Compound & Symmetry & System & Theory & Result & expt. \\
\hline
V8Cr & I4/mmm & - & SevenNet-l3i5 (machine-learned potential) & lowest zone-center optical phonon frequency (negative if imaginary) 110.3 cm^-1 & - \\
In7P5Sb2 & R3m & neutral P vacancy (site 4 of 5), 42-atom cell, from the pure elements & MACE-MPA-0 (machine-learned potential) & formation energy 1.74 eV & - \\
AgCuAl3 & P-3m1 & In substituting for Ag, 1 in 8 & DFT-r2SCAN & cell parameter a 4.222 Å; unit-cell parameter c 10.66 Å; ⟨d_NN⟩ (dopant site, 11-fold coordination) 2.923 Å; atomic volume change ΔΩ/Ω_0 2.215 % & - \\
Nb2GaC MAX phase(11-20) slab & P63/mmc & 7.8 Å slab & DFT-r2SCAN & E_surf 2.55 J/m² & - \\
Nb2CoSi2 & C2/m & substitutional Pt on the Co site, substitution level 1/6 & HSEsol & density of states within about 0.4 eV of the Fermi energy 0.345 states/eV per atom & - \\
Co4Ni(010) slab & Immm & 3.5 Å slab & PBEsol+SOC & magnetization M 1.58 μ_B/atom & - \\
Hf3Si2 & P4/mbm & - & BEEF-vdW & density of states within about 0.2 eV of the Fermi energy 0.701 states/eV per atom & - \\
Po & R-3m & - & PET-MAD-S 1.6 (machine-learned potential) & volume per atom 36.8 A^3/atom & volume = 36.61 Å³/atom (diffraction) \\